{"compound": "LiNa3Br4", "space_group": "Pm-3m", "method": "DFT-PBE", "effective mass of electrons [mₑ]": 0.33}
{"compound": "BAlSb2", "space_group": "P-4m2", "method": "DFT (r2SCAN)", "average volume per atom [Å3/atom]": 24}
{"compound": "cubic AlP", "system": "under uniaxial strain of +0.8% in the [001] direction", "method": "GFN1-xTB (tight binding)", "average volume per atom [Å3/atom]": 22}
{"compound": "Al", "space_group": "Fm-3m", "expt.": "plasma energy = 15.3 eV (Drude fit to optical data), product of resistivity and mean free path = 7.6 10⁻¹⁶ Ω m² (single crystal, by Fuchs' model, residual resistivity against thickness)", "method": "DFT-PBEsol", "density of states within about 0.4 eV of the Fermi energy [states/eV per atom]": 0.400, "direction-averaged Drude plasma frequency [eV]": 12.45, "ρ × λ (directional average) [10⁻¹⁶ Ω m²]": 5.007}